How well do first-principles methods describe Gd3NbO4S3 (Pna21)?

Volume: lab: 16.25 Å³/atom (293 K, diffraction) | calculated: r2SCAN 16.37 Å³/atom